Calculations on cubic trisodium antimonide ((001) in-plane biaxial strain of +2.25%) with N12-SX yield a calculated Eg (direct) of 0.830 eV. Experiment gives Na3Sb (hexagonal, Na3As type, P63/mmc) a band gap of 1.1 eV (n-type).
Calculations on ilmenite zinc tin trioxide with optB88-vdW yield a calculated Eg (direct) of 1.445 eV. When ZnSnO3 (R-3) is measured, the band gap is 3.7 eV (powder, optical absorption).
Calculations on ordered Sn0.75Si0.25O2 (Cmmm) (fixed Sn3GeO8 cell) with HSE yield a calculated Eg (direct) of 2.745 eV.
Calculations on Ga2B6N5P3 (P3m1) with r²SCAN yield a calculated Eg (direct) of 0.626 eV.
Calculations on scandium orthovanadate (P2/c) with HSE yield a calculated Eg (direct) of 3.619 eV. Measurements on ScVO4 (I41/amd) find an optical gap of 3.49 eV (77 K, lowest band of the luminescence excitation spectrum).
With GW (G₀W₀@r²SCAN), we obtain for ordered Mg0.5Cd0.5O (R3m) a calculated Eg (direct) of 2.232 eV.
With LAK, we obtain for ZnMoN2 (P6_3/mmc) ((10-10) in-plane biaxial strain of +1.5%) a calculated Eg (direct) of 1.706 eV.
Calculations on KBaSb (F-43m) with HSE yield a calculated Eg (direct) of 1.962 eV.